According to DFT (PBEsol), Tb<sub>2</sub>MnCo<sub>3</sub>Si<sub>4</sub> (space group #21) has a volume per atom of 14 A^3/atom.
At the r2SCAN meta-GGA level, Zn<sub>4</sub>SnSiO<sub>8</sub> (space group #82) (remark: doubtful: the cell and its end members may not have kept one structure) shows a mixing energy relative to Zn<sub>2</sub>SiO<sub>4</sub> and Zn<sub>2</sub>SnO<sub>4</sub> in the I-42d structure of 33.27 meV/atom.
At the MACE-MPA-0 (machine-learned potential) level, YHf2 (space group R-3m) shows a formation energy from the elements of 0.1 eV atom⁻¹.
According to optPBE-vdW, Mg4NbPN6 (space group Cm) has a reciprocal of the direction-averaged inverse hole effective mass of 1.669 m_e.
At the r2SCAN+D3(BJ) level, Li<sub>2</sub>TlGaTe<sub>4</sub> (space group #82) shows a reciprocal of the direction-averaged inverse hole effective mass of 0.414 m_e.
At the B3LYP level, rutile GeO<sub>2</sub> shows a volume per atom of 10 A^3/atom. In the lab, it shows a volume of 9.21 Å³/atom (diffraction).
According to WC+SOC, WNi<sub>3</sub>Mg<sub>2</sub> (space group #123) has a N(E) within ~0.2 eV of E<sub>F</sub> of 0.585 states/eV per atom.
According to DFT (PBEsol), NaRhSSe (space group #160) has a Debye characteristic temperature from elastic data of 276.7 K.
At the HSE06 hybrid DFT level, Cu<sub>3</sub>ZnAl<sub>2</sub> (space group #123) shows a formation energy from the elements of -0.2 eV atom⁻¹.
According to MN15-L, AgAuS (space group #11) has a theoretical smallest direct gap of 0.341 eV.
At the HISS level, Zr<sub>3</sub>InN (space group #221) shows a theoretical bandgap energy of 0.0 eV.
At the DFT-LDA level, HfRhCuSi<sub>2</sub> (space group #119) shows a theoretical bandgap energy of 0.0 eV.
At the SevenNet-0 (machine-learned potential) level, Sc<sub>3</sub>CoIrSn (space group #139) shows a formation energy from the elements of -0.7 eV atom⁻¹.
According to r2SCAN+rVV10, MgGaAlO4 (space group R3m) has a volume per atom of 10 A^3/atom.
According to EAM (force field), PtPd<sub>2</sub> (space group #63) has a volume per atom of 15 A^3/atom.
At the DFT (PBEsol) level, ZnTe (space group #181) (uniaxially strained by +0.75% along [0001]) (remark: without LO-TO splitting) shows a maximum zone-center phonon frequency (no LO-TO splitting) of 199 cm^-1. In experiments on unstrained ZnTe (F-43m), the highest zone-centre phonon is 176.8 cm⁻¹ (inelastic neutron scattering at room temperature).